Computed values

When Li2Sr2PSb (P-6m2) is calculated with GGA-PBEsol, the c13 is 22.10 GPa, the c33 is 59.06 GPa, the c44 is 33.96 GPa, the VRH Poisson's ratio is 0.189, the polycrystalline P-wave velocity is 4.643 km/s and the aggregate shear-wave velocity VS is 2.877 km/s.

We ran GGA-PBEsol on HfSrO3 (C2/m) and found that its average volume per atom is 14.9 Å³/atom.

When AuInSn (P42/mmc) is calculated with HSE06, the lowest optical phonon frequency at Γ (imaginary shown as negative) is 47.75 cm⁻¹.

We ran MACE-MPA-0 (machine-learned potential) on chalcopyrite InAgTe2 (-2.4% biaxial strain in the (100) plane) and found that its strain energy Es is 4.021 meV atom⁻¹ and its average in-plane stress (tensile positive) is -0.779 GPa.

When AgScS2 (P-42_1m) is calculated with PET-OMat-S (machine-learned potential), the bulk modulus B0 is 70 GPa.

We ran PET-OMAD-S (machine-learned potential) on Al2B6N5P3 (P3m1) (-4.5% biaxial strain in the (0001) plane) and found that its average volume per atom is 8.6 Å³/atom.

When Ti3SbGa2N2 (P3m1) is calculated with HSE06, the formation energy from the elements is -0.84 eV per atom.

When Cu3As (Pm-3m) is calculated with r2SCAN+SOC, the average volume per atom is 23.2 Å³/atom. As measured, Cu3As (P-3c1) has a volume of 13.48 Å³/atom (diffraction).

When C40 VSi2 (P6_222) (-1.2% uniaxial strain along [11-20]) is calculated with GGA-PBEsol, the lowest optical phonon frequency at Γ (imaginary shown as negative) is 156.6 cm⁻¹.

We ran r2SCAN+D3(BJ)-ATM on PdSe2I6 (P-1) (at 4 GPa) and found that its average volume per atom is 30.9 Å³/atom.

When SrBi2HfO6 (R3) (at 9 GPa) is calculated with HSE06, the volume change is -11.27 %.

When La3LuS4F4 (Imm2) is calculated with r2SCAN+D4, the average electronic part of the relative permittivity is 5.267 and the static refractive index n(0) averaged over directions is 2.295.

We ran optB88-vdW on Sn2Se (P63/mmc) (remark: doubtful) and found that its average DOS within approximately ±0.2 eV of the Fermi level is 0.468 states/eV per atom.

When InPdNb3Hf (P1) is calculated with r²SCAN, the average volume per atom is 18.4 Å³/atom.

When BiSbS2Te (Cm) is calculated with GAM, the me* is 0.31 m_e.

When SnLi2MgTe4 (I-4) (at 2 GPa) is calculated with AM05, the calculated band-gap energy is 1.21 eV.